PET-MAD-S 1.6 (machine-learned potential) run on CsH₂PO₄ in P2₁/m, No. 11, -4.5% uniaxial strain parallel to [001] finished: volume = 14 Å³ per atom [measured: unstrained CsH2PO4 (P21/m): volume 14.67 Å³/atom (diffraction)]
DFT (PBEsol) run on Na₂Hf₃Cl₈ in R3m, No. 160, (112̄0)-plane biaxial strain: +1.5% finished: volume = 23 Å³ per atom
rigid-ion Morse (force field) run on ordered ZrGe₀.₅Si₀.₅O₄ in I4̄, No. 82, (110)-plane biaxial strain: -1.5% finished: volume = 10 Å³ per atom
DFT (PBEsol) run on BaFe₂S₄ in P6₃22, No. 182, +2% uniaxial strain parallel to [112̄0] finished: volume = 25 Å³ per atom
DFT-LDA run on Hf₄Nb₃ in Imm2, No. 44 finished: volume = 19 Å³ per atom
PET-MAD-S 1.6 (machine-learned potential) run on Sn in Fm3̄m, No. 225 finished: volume = 27 Å³ per atom [measured: Sn (I41/amd): volume 27.06 Å³/atom (298 K, diffraction)]
rSCAN run on ordered CdSe₀.₅Te₀.₅ in P4̄m2, No. 115 finished: volume = 32 Å³ per atom
DFT (PBE) run on K₄Sb₂O₅ in Amm2, No. 38, -3.6% uniaxial strain parallel to [001] finished: volume = 21 Å³ per atom